Formula, Symmetry, System, Method, Result, measured
Heusler YPd₂Sb, -, compare: elements, LDA, volume in the local-density approximation 18.39 Å^3/atom; LDA formation energy -0.885 eV/atom, -
SbPSe₃, Cc, -, "r2SCAN+rVV10 with independent particles and HSE06's gap, at long wavelengths", Δn(ω→0) in the IPA 0.375; static refractive index in the independent-particle approximation 3.44, -
KNaLuF₅, C2/m, -, r2SCAN+rVV10, lowest zone-center optical phonon frequency -35 cm-1; max. Gamma-point phonon frequency (incl. LO/TO splitting) 492 cm-1, -
chromium diphosphide (CrP₂), Pnnm, -, r²SCAN, largest atomic magnetic moment 2.21 Bohr magnetons; μ_0M_s 0.00 T; min(E_non-FM) − EFM -131 meV per magnetic atom, -
LiSnP, P3m1, -, r²SCAN, atomic volume 22.8 Å^3/atom, -
ThPtSn, F4̄3m, -, r²SCAN, formation energy per atom -1.18 eV/atom, -
BaTl₆, R3̄m, -, r²SCAN, atomic volume 32.5 Å^3/atom, -
Na2LiBe2F7, P-421m, -, a fit to the RPA's screening (on r2SCAN's bands), inverse screening length μ 1.45 Å⁻¹, -
CaAg₅P, I4/mmm, -, r²SCAN, magnetization M 0.00 μ_B/atom, -
LiTaWO₆, R3, -, HSE06, computed band gap 4.44 eV, -
KTiO(BO₃), P3, -, HSE06, computed band gap 4.79 eV, -
TiTcRuSb, P4₂/mmc, -, r2SCAN+rVV10, computed band gap 0.00 eV, -
scheelite-type potassium perrhenate, -, -, r²SCAN, atomic volume 16.9 Å^3/atom, volume = 16.92 Å³/atom (diffraction)
zinc acetylide (ZnC₂), P3̄m1, "wavelength: 633, thickness: 10", "r2SCAN, for the best-conducting or the mean polarisation", lowest plasmon excitation energy (polarization-averaged or polarized along the best-conducting direction) 8.27 eV, -
Y3Au3Bi2Sb2, I213, -, "a learned potential, quasi-harmonic to first order, on a structure that the potential relaxed and DFT didn't", orientationally averaged coefficient of linear thermal expansion α at room temperature from a machine-learned interatomic potential 11.8 10⁻⁶/K; linear thermal expansivity α averaged over 300–1000 K with a machine-learned force field 12.0 10⁻⁶/K; thermodynamic Grüneisen parameter at room temperature computed with a machine-learned interatomic potential 1.89; MLIP-predicted isochoric thermal pressure coefficient at room temperature 3.15 MPa/K; axial thermal expansivity along a at room temperature using a machine-learned force field 11.8 10⁻⁶/K; b-axis CTE at room temperature (ML potential) 11.8 10⁻⁶/K, -
Ba₂HgO₃, Immm, -, r2SCAN+rVV10, formation energy per atom -2.06 eV/atom, -
Sr₂CaCd₂, I4/mmm, -, GGA-PBEsol, magnetization M 0.00 μ_B/atom, -
sodium tribromide (NaBr₃), R3̄m, -, DD-r2SCANH with spin-orbit coupling, difference between the lowest direct and fundamental band gaps (E_dir − Eg) in DD-r2SCANH 0.25 eV, -
ScTi₂N₃, P3̄m1, -, r²SCAN, magnetization M 0.00 μ_B/atom, -
K₂Hg₅Se₆, P1, -, r2SCAN+rVV10, maximum eigenvalue of the hole effective-mass tensor 6.27 mₑ; vertical energy spacing from the valence band edge to the next band below 0.07 eV; smallest vertical gap to the next band up among states near the conduction band edge 1.05 eV; minimum VB1–VB2 splitting over states near the VBM 0.03 eV; abs(Ec↑ − Ec↓) 0.00 eV; splitting between the spin-up and spin-down valence band maxima 0.00 eV, -
RbYSe₂, R3̄m, -, r²SCAN, high-frequency dielectric constant 4.93, -
ZrV2O6F2, C2/m, -, r2SCAN+rVV10, ρ_calc 3.48 g cm⁻³; E_coh 6.16 eV/atom, -
Cs₂Sb₂B₂O₇, P3̄m1, -, r2SCAN+rVV10, ρ_calc 5.11 g cm⁻³; E_compound − E_competing phases 35 meV per atom; E_coh 5.11 eV/atom, -
Mg3NbON3, Cm, -, r2SCAN+rVV10, computed band gap 1.70 eV, -
Y₃C, C2/m, "wavelength: 633, thickness: 10", r2SCAN+rVV10, lowest principal plasma energy 1.54 eV; reflectivity R(λ = 633 nm) 40 %; −Re(ε)/Im(ε) at a wavelength of 633 nm 0.00; lightness in CIE L*a*b* colour space 68; a* 1; CIE 1976 colour parameter b* 3, -
KBe2Sb2, I4/mmm, -, r²SCAN, ρ_calc 4.18 g cm⁻³; E_compound − E_competing phases 43 meV per atom; E_coh 2.91 eV/atom; total DOS at the Fermi energy 0.16 per eV per atom, -
orthorhombic cesium perrhenate, -, -, r²SCAN, formation energy per atom -2.06 eV/atom, formation enthalpy = -1076 kJ/mol (298 K)
NaAlBr4, I-42m, -, r2SCAN+rVV10, ρ_calc 3.20 g cm⁻³; E_coh 3.24 eV/atom, -
Ba₃ONBr, P3m1, start: r²SCAN, GW (G0W0 from r2SCAN), computed band gap 2.23 eV, -
CaAg₂Te₂, P3̄m1, -, r2SCAN+rVV10, atomic volume 27.0 Å^3/atom, -
lead(II) oxide (PbO), Pnma, -, derived from perturbation theory for the dielectric response (r2SCAN), in-plane birefringence Δn 0.068, -
AgAsS, Pnma, -, r2SCAN+D4, magnetization M 0.00 μ_B/atom, -